CsSn2Br5 (space group Fmmm), neutral Br vacancy (4-fold site), 32-atom cell
functional: DFT (PBEsol)
remark: doubtful
calculated widest DOS gap near the Fermi level E_F: 2.425 eV
measured: undoped CsSn2Br5 (I4/mcm): optical gap 3.3 eV (powder, diffuse reflectance)

In₃Se₄ (space group R3̄m), platinum substituting for indium (6-fold site), on 1 of 12 sublattice sites
functional: HSE12s
DOS within ~0.4 eV of E_F: 0.126 states/eV per atom

SrAg₂GaS₄(100) surface (space group I4̄2m), 6.7 Å thick film
functional: DFT (PBEsol)
DOS within ~0.2 eV of E_F: 0.619 states/eV per atom

Ta₂V₄RhNi (space group Pm)
functional: PET-OMat-S (machine-learned potential)
bulk elastic modulus: 196 GPa

Hf2ZrSn2S10 (space group Cm)
functional: SevenNet-0+D3(BJ) (machine-learned potential)
Voigt–Reuss–Hill shear modulus: 20.24 GPa
E_Hill: 51.40 GPa
VRH Poisson's ratio: 0.270

UIrSn(101̄0) surface (space group P6̄2m), 18.9 Å thick film
functional: DFT (PBEsol)
γ_surf: 1.58 J/m^2

Hf₃TiSe₅Te₃ (space group P3m1), antimony substituting for selenium (site 5 of 5), 20% Sb-doped
functional: rVV10
DOS within ~0.4 eV of E_F: 0.376 states/eV per atom

Sn₃Ge₅Si₄ (space group Cm), neutral tin-on-silicon antisite (next to 1 Ge and 3 Sn), pure-element reservoirs, 36-atom supercell
functional: DFT (LDA)
remark: doubtful: it includes the strain energy of another functional's geometry
formation energy: 0.04 eV

hexagonal Ti₃Sn
functional: hybrid DFT (HSE06)
DOS within ~0.4 eV of E_F: 0.769 states/eV per atom

MgAu₇Al₂ (space group Fmmm), silver substituting for gold (11-fold site), on 1 of 21 sublattice sites
functional: hybrid DFT (HSE06)
remark: doubtful: it includes the strain energy of another functional's geometry
energy of substitution: 0.37 eV

CaPtSn (space group P31m), neutral vacancy on the platinum sublattice (next to 6 Ca and 3 Sn), pure-element reservoirs, 27-atom supercell
functional: DFT (r2SCAN)
formation energy: 1.82 eV

Ti3Mo2Ni (space group P4/mmm)
functional: HISS
DOS within ~0.4 eV of E_F: 0.812 states/eV per atom

ZrNb₂N₃ (space group P6̄m2), carbon substituting for nitrogen (site 1 of 3), on 1 of 24 sublattice sites
functional: hybrid DFT (HSE06)
energy of substitution: 1.36 eV

RuIrO4 (space group I41md), (110) surface, 11.2 Å film
functional: HSEsol+SOC
work function Φ: 6.29 eV

demicheleite-(Cl) (bismuth sulfide chloride), germanium substituting for bismuth, on 1 of 8 sublattice sites
functional: N12-SX
remark: doubtful
calculated widest DOS gap near the Fermi level E_F: 1.327 eV
measured: undoped BiSCl (Pnma): band gap 1.9 eV (powder)

Y₂VPO₈ (space group I4̄m2), nitrogen substituting for phosphorus, on 1 of 4 sublattice sites
functional: DFT (r2SCAN)
energy of substitution: 10.68 eV

RbNa₂Bi(110) surface (space group Fm3̄m), 8.5 Å thick film
functional: DFT (r2SCAN)
remark: doubtful: the gap is so narrow that the bands may be crossed or inverted
calculated E_gap: 0.13 eV

Ca₂MnN₃(001) surface (space group P1̄), 5.8 Å thick film
functional: DFT (PBEsol)
CBM depth below vacuum: 2.72 eV

Fe₃NiGa₁₂ (space group Amm2)
functional: DFT (r2SCAN)
remark: doubtful: it includes the strain energy of another functional's geometry
mixing enthalpy with respect to P42/mnm NiGa₃ and P42/mnm FeGa₃: -5.476 meV per atom

W₆Co₃NiAl₆ (space group P6̄)
functional: EAM (force field)
ω_max(Γ) of the simulation cell: 296.7 cm^-1
mixing enthalpy with respect to P6̄2m W₃Co₂Al₃ and P6̄2m W₃Ni₂Al₃: 0.054 meV per atom

Ag₃Te(100) surface (space group I4/mmm), 6.4 Å thick film
functional: hybrid DFT (HSE06)
DOS within ~0.2 eV of E_F: 0.150 states/eV per atom

ordered Hf₀.₅Zr₀.₅Ag (space group Cmm2)
functional: DFT (PBEsol)
bulk elastic modulus: 127 GPa

SrMg₂Ag₉ (space group C2/m), indium substituting for silver (site 1 of 3), on 1 of 27 sublattice sites
functional: DFT (r2SCAN)
unit-cell parameter a: 9.722 Å
lattice parameter b: 5.601 Å
lattice constant c: 9.592 Å
average bond length at the dopant site (6 nearest neighbors): 2.747 Å
change in average atomic volume: 0.648 %

Mg₃V₂O₈ (magnesium orthovanadate) (space group R3̄m), (0001)-oriented surface, 4.6 Å thick film
functional: HSEsol
ionization energy: 4.49 eV

Co₃Pt₄Ni (space group I4/mmm)
functional: DFT (PBEsol)
bulk elastic modulus: 252 GPa

ZrGeO₄ (zirconium germanate) (space group I4₁/a), silver substituting for germanium, on 1 of 4 sublattice sites
functional: DFT (PBEsol)
total spin moment per cell: 1 μ_B
highest spin moment of any atom: 0.274 μ_B

SrGeSe₃(001) surface (space group C2/m), 4.7 Å thick film
functional: MS-B86bl
calculated E_gap: 2.25 eV

MnFeNi₂ (space group P4/mmm), neutral manganese-on-iron antisite, pure-element reservoirs, 32-atom supercell
functional: DFT (PBEsol)
formation energy: -0.22 eV

Hf₂MoGe₂ (space group P4/mbm)
functional: PET-OMat-S (machine-learned potential)
E_form: -0.60 eV atom⁻¹

ordered Hf₀.₅Zr₀.₅Au (space group P4mm)
functional: DFT (PBEsol)
DOS within ~0.4 eV of E_F: 0.510 states/eV per atom

Na₅CuO₂S (space group P4/mmm), cobalt substituting for copper, on 1 of 4 sublattice sites
functional: DFT (PBEsol)
calculated widest DOS gap near the Fermi level E_F: 0.780 eV
calculated highest occupied to lowest unoccupied eigenvalue gap: 0.780 eV

In₄Al₂P₃As₃ (space group P3m1), lead substituting for aluminum (site 1 of 2), on 1 of 8 sublattice sites
functional: MGGAC
remark: doubtful: the moment doesn't fit the electron count, so bands are partly filled on this k-mesh
total spin moment per cell: 0.711 μ_B
highest spin moment of any atom: 0.082 μ_B